Simulation summary

| Crystal | Space group | System | observed | Method | Computed E_gap [eV] |
|---|---|---|---|---|---|
| rhombohedral perovskite KNbO3 | - | - | - | RPBE | 2.83 |
| ordered Mg0.5Hg0.5Se | R3m | - | - | HSE06@PBE | 1.06 |
| delafossite CuGaO2 | R-3m | +1.2% uniaxial strain along [0001] | unstrained CuGaO2 (R-3m): band gap = 2.55 eV (powder, optical absorption) | HSEsol | 2.33 |
| low quartz (SiO2) | - | +1% biaxial strain in the (0001) plane, other dimensions held | unstrained SiO2 (quartz, P3121): band gap = 9.0 eV (approximate) | HSE06@PBE | 7.61 |
| beta-Mg2Si | - | - | band gap = 0.77 eV (cubic) | mBJ | 0.58 |
| rock-salt CaO | Fm-3m | - | band gap = 7.0 eV | DFT-PBE | 3.64 |
| BN | F-43m | at 16 GPa | BN (cubic, F-43m) at ambient pressure: band gap = 6.1 eV (single crystal, indirect, absorption onset, reflectance and transmittance) | PW91 | 4.55 |
| tetragonal perovskite PbTiO3 | - | - | - | GW (G0W0@PBE) | 3.55 |
| Ca2ZnN2 | I4/mmm | at 4 GPa | Ca2ZnN2 (I4/mmm): optical gap = 1.6 eV (roughly, an indirect gap, at 300 K, by diffuse reflectance, on a polycrystal) | WC | 0.56 |
| ordered K0.5Na0.5 | Pm-3m | - | - | DFT-PBE | 0.00 |
| wurtzite InN | P63mc | -0.8% biaxial strain in the (0001) plane | unstrained InN (P63mc): band gap = 0.7 eV (photoluminescence) | HSE06+D3(BJ) | 0.72 |
| BaCu2S2 | I4/mmm | -3% biaxial strain in the (001) plane | unstrained BaCu2S2 (α, Pnma): band gap = 2.3 eV | PBE+D4 | 0.20 |
| half-Heusler TaRuSb | - | - | - | hybrid DFT (HSE06) | 1.32 |
| RhRu | P3m1 | - | - | DFT (r2SCAN) | 0.00 |
| GaAl2P3 | P3m1 | - | - | HSE06@PBE | 2.26 |
| Li2AlGaTe4 | I-4 | - | - | hybrid DFT (HSE06) | 2.50 |